MACE-MPA-0 (machine-learned potential) gives Nb₂ZrHf₃N₆ in P-3m1, no. 164 (remark: without LO-TO splitting) a highest Γ-point phonon frequency of 492 cm⁻¹.
r2SCAN meta-GGA predicts that Co₂Pd in P-3m1, no. 164 (remark: doubtful: it includes the strain energy of another functional's geometry) has an E_f of 0.07 eV per atom.
DFT (PBE) gives Pb₃Ge₅ in Pm, no. 6 (cell parameters taken from Sn₃Ge₅) a density of electronic states g(E) within roughly 0.2 eV on either side of the Fermi level of 0.429 states/eV per atom.
DFT (PBE) predicts that rocksalt silver chloride in Fm-3m, no. 225 has a volume per atom of 22.0 Å^3/atom. When it is measured, the volume is 21.33 Å³/atom (diffraction).
DFT (PBE) predicts that cadmium telluride (+1% (111) biaxial strain) (remark: without LO-TO splitting) has a highest Γ-point phonon frequency of 129 cm⁻¹. As measured, unstrained CdTe (F-43m) has a highest zone-centre phonon of 141 cm⁻¹ (Raman scattering).
PBE+D3 predicts that Al₂PAs in P3m1, no. 156 has a theoretical bandgap of 1.77 eV.
DFT (PBE) predicts that W₂GeSi₃ in Amm2, no. 38 (+1% [100] uniaxial strain) has a longest W bond length in the first coordination shell of 2.718 angstrom and an average strain perpendicular to the loading direction of -0.139 %.
HSE03 gives a 2D sheet of Sc₃BiSeTe₅ a theoretical bandgap of 1.20 eV.
DFT (PBE) predicts that CoNi7Al8 in Pmmm has an E_f of -0.65 eV per atom.
DFT (PBE) gives B1 scandium nitride an E_f of -1.92 eV per atom. When it is measured, the formation enthalpy is -284.5 kJ/mol (single crystal, 298 K).
DFT (PBE) predicts that alpha-quartz silica (+0.75% (0001) biaxial strain) has a CBM effective mass of 0.50 m₀. In the lab, SiO2 (amorphous) shows an electron mass of 0.5 m_e (film, tunnelling effective mass, thermally grown thin oxide, Fowler-Nordheim tunnelling).
DFT (PBE) gives Mg₄Ge₂SnSiN₈ in P1, no. 1 (strained +2.25% in shear between [001] and [100]) a theoretical Eg^dir of 2.443 eV.